Crystal & Symmetry & Case & Method & Remark & Result & experiment \\
\hline
AlGaO$_{3}$ & R3c & - & HSE06@PBE & - & calculated largest eigenvalue gap in the neighborhood of the Fermi level 5.687 eV; calculated occupied-unoccupied gap 5.687 eV & AlGaO3 (alloy, R-3c): band gap = 6.45 eV (film, XPS energy-loss onset) \\
Rb$_{2}$SBr$_{3}$I$_{3}$ & R3m & substitutional Sr on the Rb site (site 1 of 2), with 12.5% strontium & PBEsol & - & calculated largest eigenvalue gap in the neighborhood of the Fermi level 0.468 eV; calculated occupied-unoccupied gap 0.000 eV & - \\
Li3PSeS3 & Cm & Br substituting for Se, 1 in 8 & r²SCAN & doubtful & calculated largest eigenvalue gap in the neighborhood of the Fermi level 1.053 eV & - \\
ordered W$_{0.25}$Mo$_{0.75}$Te$_{2}$ & P$\bar{6}$m2 & substitutional Sb on the Te site (site 4 of 4), substitution level 1/24 & rev-vdW-DF2 & - & calculated largest eigenvalue gap in the neighborhood of the Fermi level 0.259 eV; calculated occupied-unoccupied gap 0.000 eV & - \\
rock-salt cesium chloride & - & - & PBE & - & calculated largest eigenvalue gap in the neighborhood of the Fermi level 4.902 eV; calculated occupied-unoccupied gap 4.902 eV & CsCl (Pm-3m): band gap = 8.3 eV \\
SnPbSeTe & R3m & substitutional Cl on the Se site, with 25% chlorine & r²SCAN & - & calculated largest eigenvalue gap in the neighborhood of the Fermi level 0.492 eV; calculated occupied-unoccupied gap 0.000 eV & - \\
moissanite-6H (silicon carbide) & - & substitutional N on the C site (site 2 of 3), with 16.7% nitrogen & LDA & doubtful & calculated largest eigenvalue gap in the neighborhood of the Fermi level 0.942 eV & undoped SiC (6H, P63mc): band gap = 3.03 eV (0 K, indirect) \\
ZrHf$_{2}$Se$_{6}$ & P$\bar{3}$m1 & neutral Hf-on-Zr antisite defect, 36 atoms per supercell & HSE06@PBE & - & calculated largest eigenvalue gap in the neighborhood of the Fermi level 0.926 eV; calculated occupied-unoccupied gap 0.926 eV & - \\
ordered In$_{0.6}$Ga$_{0.4}$P & Cm & - & PBE & - & calculated largest eigenvalue gap in the neighborhood of the Fermi level 0.461 eV; calculated occupied-unoccupied gap 0.461 eV & - \\
ordered AlP$_{0.8}$As$_{0.2}$ & I$\bar{4}$ & - & HSE06@PBE & - & calculated largest eigenvalue gap in the neighborhood of the Fermi level 2.271 eV; calculated occupied-unoccupied gap 2.271 eV & - \\
ordered Ge$_{0.8}$Si$_{0.2}$ & C2/m & neutral Si-on-Ge antisite defect (site 2 of 4), 30 atoms per supercell & r²SCANh & - & calculated largest eigenvalue gap in the neighborhood of the Fermi level 1.261 eV; calculated occupied-unoccupied gap 1.261 eV & undoped Ge0.8Si0.2 (diamond, random alloy, Fd-3m): band gap = 0.85 eV (300 K) \\
hafnium diselenide & - & two-dimensional crystal, with -0.8% equibiaxial strain applied in the sheet plane & PBEsol & - & calculated largest eigenvalue gap in the neighborhood of the Fermi level 0.300 eV; calculated occupied-unoccupied gap 0.300 eV & - \\
AlInGaPSb2 & P21 & neutral Sb-on-P antisite, 24-atom cell & HSE06@PBE & - & calculated largest eigenvalue gap in the neighborhood of the Fermi level 0.846 eV; calculated occupied-unoccupied gap 0.846 eV & - \\
cubic cadmium(II) sulfide & F$\bar{4}$3m & substitutional P on the S site, substitution level 1/16 & PBEsol & - & calculated largest eigenvalue gap in the neighborhood of the Fermi level 0.868 eV; calculated occupied-unoccupied gap 0.000 eV & undoped CdS (zincblende, F-43m): band gap = 2.4 eV (300 K, direct) \\
SnHfO$_{4}$ & Pmma & - & r²SCAN & - & calculated largest eigenvalue gap in the neighborhood of the Fermi level 3.546 eV; calculated occupied-unoccupied gap 3.546 eV & - \\
ordered W$_{0.25}$Mo$_{0.75}$S$_{2}$ & Pmm2 & neutral S-site vacancy (site 1 of 4), 24 atoms per supercell & r²SCANh & - & calculated largest eigenvalue gap in the neighborhood of the Fermi level 0.789 eV; calculated occupied-unoccupied gap 0.789 eV & - \\